| crystal | space group | system | method | remark | atomic volume [A^3/atom] | lab value |
|---|---|---|---|---|---|---|
| KLiTe2 | P63/mmc | at 3 GPa | DFT (r2SCAN) | - | 31.0 | - |
| MnCoNi | I4mm | - | DFT (PBEsol) | doubtful | 10.1 | - |
| TiSi2C2Sn | P3m1 | - | DFT (PBEsol) | - | 14.1 | - |
| hafnium silicate | Fmmm | - | DFT (r2SCAN) | - | 23.3 | HfSiO4 (I41/amd): volume = 10.73 Å³/atom (diffraction) |
| GaAl3As4 | Amm2 | +1.5% uniaxial strain along [100] | CHGNet 0.3.0 (machine-learned potential) | - | 23.6 | - |
| GeSb2S2Te2 | Imm2 | - | DFT (r2SCAN) | - | 28.8 | - |
| NbMoS3Se | P3m1 | - | PBE+D3(BJ) | - | 18.6 | - |
| PdAu | R-3m | - | DFT (PBEsol) | - | 15.7 | - |